1. rhombohedral KYS₂ (space group R3̄m), in the KBiS₂ lattice: r2SCAN calculated band gap 2.85 eV [expt.: KYS2 (R-3m): band gap 4.01 eV (doped, band edge in photoluminescence excitation)]
2. tetragonal WMoGe (space group I4̄m2): r2SCAN calculated band gap 0.00 eV
3. B1 strontium oxide: GW (G₀W₀@PBE) calculated band gap 4.90 eV [expt.: band gap 5.8 eV]
4. rhombohedral InGaAs₂ (space group R3m), in the InGaP₂ lattice: PBEsol calculated band gap 0.22 eV [expt.: Ga0.5In0.5As (alloy): band gap 0.8 eV (polycrystal, 100 K, direct, n = 5e16 to 2.5e18 cm-3, photoconductivity)]
5. KO3Br (space group R3m), at 4.5 GPa: PBEsol calculated band gap 2.87 eV
6. tetragonal B₂NAs (space group P4̄m2), under uniaxial strain of +3% in the [110] direction: HSE06 calculated band gap 0.63 eV
7. MgCdSe2 (space group P-4m2): PBE0@PBE calculated band gap 3.11 eV
8. A15 Nb₃Ga: rVV10 calculated band gap 0.00 eV [expt.: band gap 0 eV (a metal, no gap)]